Calculated properties

cubic CsPbF3 was studied in HSE, where its calculated E_g^dir equals 3.81 eV.
Na4CO4 [C2/c, #15] was studied in HSE, where its calculated E_g^dir equals 4.92 eV.
Within HSE, UTaO5F [P-1, #2] is found to have a calculated E_g^dir of 3.95 eV.
MgSb2O6 [P-31m, #162] was studied in r²SCAN, where its calculated E_g^dir equals 3.23 eV. In the lab, MgSb2O6 (P42/mnm) shows a band gap of 4.05 eV (powder, UV-vis diffuse reflectance).
Within HSE06+D3, CuAlSe2 [Pmc21, #26] is found to have a calculated E_g^dir of 2.22 eV, a crystallographic density D_x of 4.92 g/cm3 and an energy relative to the most stable decomposition products of 13 meV atom⁻¹. In experiments on CuAlSe2 (I-42d), the band gap is 2.6 eV. In experiments on CuAlSe2 (chalcopyrite, I-42d), the density is 4.7 g/cm³.
Within r²SCAN, FeAl2Te4 [I-4] is found to have a calculated E_g^dir of 0.81 eV.
Within r²SCAN, Li2Al3SbO8 [R-3m] is found to have a calculated E_g^dir of 4.30 eV.
CdThV2O8 [I-4m2] was studied in HSE, where its calculated E_g^dir equals 4.62 eV.
Ag3PaTe4 [P-43m, #215] was studied in HSE, where its calculated E_g^dir equals 1.28 eV.
Within HSE, Sr2LuSbO6 [C2/m] is found to have a calculated E_g^dir of 5.64 eV.
Cs4AuH3 [Im-3m, #229] was studied in HSE, where its calculated E_g^dir equals 2.15 eV.
ottemannite Sn2S3 was studied in HSE, where its calculated E_g^dir equals 1.32 eV.
Within r²SCAN+U, PbNiTeO6 [P312, #149] is found to have a calculated E_g^dir of 1.36 eV.
Within r²SCAN, delafossite AgGaO2 [R-3m, #166] is found to have a calculated E_g^dir of 2.32 eV. In experiments on AgGaO2 (Pna21), the band gap is 2.19 eV (powder).
α-WO3 [P4/ncc, #130] was studied in r²SCAN, where its calculated E_g^dir equals 1.53 eV. Experiment gives WO3 (P21/c) a smallest direct gap of 3.5 eV (direct optical gap, photoelectrochemical).
Within HSE, ScGaN2 [Pmc21, #26] is found to have a calculated E_g^dir of 3.75 eV, a crystallographic density D_x of 4.64 g/cm3 and an energy relative to the most stable decomposition products of 197 meV atom⁻¹.